Co2Pt3Ni2 (I4mm) (+1.2% uniaxial strain along [110]) was studied in r²SCAN, where its magnetic moment equals 0.93 μB/atom.
Within r2SCAN+D3(BJ), RuBi4Br2 (#87) (remark: doubtful: the cell's symmetry or starting geometry may have kept it from a lower structure) is found to have a lattice constant a of 11.39 Å and a density of 8.273 g/cm³.
As measured, SnO2 (P42/mnm) has a volume of 11.91 Å³/atom (diffraction). Within MACE-MPA-0 (machine-learned potential), rutile SnO2 is found to have a volume of 12.5 Å³/atom.
Ag2ZnSiS2Te2 (#8) was studied in r²SCAN, where its electron effective mass equals 0.18 m_e.
Within GGA-PBEsol, Rb3NbO8 (I-42m) (on the lattice of K3NbO8) is found to have a calculated band gap of 2.89 eV.
Within r²SCAN, Li7Nb12N24 (#2) (keeping the Li7Nb12O24 lattice) is found to have a bulk modulus of 132 GPa.
YFeB (#129) was studied in PET-OMat-S (machine-learned potential) (remark: without LO-TO splitting), where its highest zone-center phonon equals 530 cm-1.
Zn5HgTe6 (#1) was studied in GLLB-SC (remark: doubtful: the gap is so narrow that the bands may be inverted), where its hole mass (harmonic mean over directions) equals 0.314 m_e.